face-centered cubic Sb: theory against experiment

Volume: calculated: vdW-DF-C09 27.13 Å³/atom; rSCAN 27.26 Å³/atom; CHGNet 0.3.0 (machine-learned potential) 27.47 Å³/atom; r2SCAN+D3(BJ) 26.53 Å³/atom; PBE 27.5 Å³/atom; LDA 25.63 Å³/atom; PBE+D3 26.68 Å³/atom; r2SCAN 27.14 Å³/atom; PBEsol 26.21 Å³/atom; vdW-DF3-opt1 26.93 Å³/atom; LAK 29.22 Å³/atom; PET-OMAD-S (machine-learned potential) 26.18 Å³/atom; MACE-MPA-0 (machine-learned potential) 27.13 Å³/atom; SevenNet-l3i5 (machine-learned potential) 27.39 Å³/atom | expt.: 24.49 Å³/atom (diffraction)
Lattice constant a: calculated: PBEsol 4.715 Å; LDA 4.673 Å | expt.: 4.61 Å (diffraction)